## wurtzite CdS (space group P63mc), +1.5% biaxial strain in the (0001) plane
PBE results
cell volume per atom: 26.6 Å3/atom
lab value: unstrained CdS (P63mc): volume = 25.12 Å³/atom (diffraction)

## rhombohedral Ag5 Al1 Sc2 (space group R-3m), under uniaxial strain of -2% in the [11-20] direction
PBE results
cell volume per atom: 18.3 Å3/atom

## orthorhombic Hf1 N5 Ru3 Zr1 (space group Imm2)
PET-OMat-S (machine-learned potential) results
cell volume per atom: 10.8 Å3/atom

## hexagonal Hf1 N2 Zr1 (space group P-6m2)
PET-MAD-S 1.6 (machine-learned potential) results
cell volume per atom: 11.8 Å3/atom

## hexagonal Co5 Pd3 (space group P-6m2), under uniaxial strain of +1% in the [0001] direction
MEAM (force field) results
cell volume per atom: 12.7 Å3/atom

## monoclinic Al1 Ga2 N3 (space group Cm)
PBE results
cell volume per atom: 11.4 Å3/atom

## monoclinic Al4 Ga1 Sb5 (space group Cm), (100) biaxial strain, ε = +2.4%
PET-OMat-S (machine-learned potential) results
cell volume per atom: 31.2 Å3/atom

## TiTaN2 (space group P-6m2), at 4 GPa
r2SCAN results
cell volume per atom: 9.9 Å3/atom

## hexagonal Bi2 K3 Li3 (space group P-6m2)
PBEsol results
cell volume per atom: 33.3 Å3/atom

## tetragonal Al1 In1 Mn2 Sn2 (space group P4mm), antiferromagnetic order between adjacent (110) planes
LDA results
cell volume per atom: 18.2 Å3/atom

## hexagonal Al1 B2 N3 (space group P-6m2), at p = 2 GPa
PBE+D3(BJ) results
cell volume per atom: 9.8 Å3/atom

## hexagonal close-packed Tc, at p = 10 GPa
PBE results
cell volume per atom: 14.0 Å3/atom
lab value: Tc (P63/mmc) at ambient pressure: volume = 14.30 Å³/atom (diffraction)

## NiPt (space group P-6m2), +2.4% uniaxial strain along [0001]
PBEsol results
cell volume per atom: 13.2 Å3/atom

## tetragonal Hf3 O8 Ti1 (space group P-4m2)
PET-OMAD-S (machine-learned potential) results
cell volume per atom: 10.6 Å3/atom

## hexagonal Fe1 Hf6 S1 Te1 (space group P-6)
PBEsol results
cell volume per atom: 18.4 Å3/atom

## rhombohedral As2 B5 P3 (space group R3m), (0001) biaxial strain, ε = +2%
PBEsol results
cell volume per atom: 12.8 Å3/atom

## cubic Ge3 Si5 (space group P-43m), at p = 0.5 GPa
r2SCAN results
cell volume per atom: 20.9 Å3/atom

## tetragonal As4 Ba8 H2 O1 (space group I4/mmm)
SevenNet-0 (machine-learned potential) results
cell volume per atom: 32.0 Å3/atom

## AsSbSeTe2 (space group Imm2)
rev-vdW-DF2 results
cell volume per atom: 28.6 Å3/atom

## CdZn3S4 (space group Pm), -0.8% biaxial strain in the (100) plane
PET-OMat-S (machine-learned potential) results
cell volume per atom: 21.4 Å3/atom

## trigonal S1 Se3 Te2 Zn6 (space group P3m1)
PET-OMat-S (machine-learned potential) results
cell volume per atom: 25.0 Å3/atom

## Na2PtO3 (space group Fddd), -1% biaxial strain in the (001) plane
PBE results
cell volume per atom: 11.5 Å3/atom
lab value: unstrained Na2PtO3 (Fddd): volume = 11.17 Å³/atom (diffraction)

## tetragonal As1 Ta1 (space group I4_1md)
PBE results
cell volume per atom: 17.6 Å3/atom

## trigonal Mg1 O4 Zn3 (space group P3m1), (0001) biaxial strain, ε = -2.4%
PBE results
cell volume per atom: 12.0 Å3/atom